{"compound": "Al6N5P", "space_group": "Cm", "system": "-3% biaxial strain in the (001) plane", "method": "WC", "calculated band-gap energy [eV]": 0.2}
{"compound": "aluminum nitride", "system": "uniaxial [11-20] strain of -0.75%", "measured": "unstrained AlN (P63mc): band gap = 6.1 eV", "method": "HSE06", "calculated band-gap energy [eV]": 5.6}
{"compound": "lanthanum niobate", "space_group": "Pmn2_1, orthorhombic", "measured": "LaNbO4 (monoclinic fergusonite, C2/c): band gap = 4.35 eV (powder, UV-vis diffuse reflectance)", "method": "PBEsol", "calculated band-gap energy [eV]": 2.9}
{"compound": "ordered AlAs0.5Sb0.5", "space_group": "R3m, rhombohedral", "system": "-1.5% (0001) biaxial strain", "method": "r²SCAN", "calculated band-gap energy [eV]": 1.0}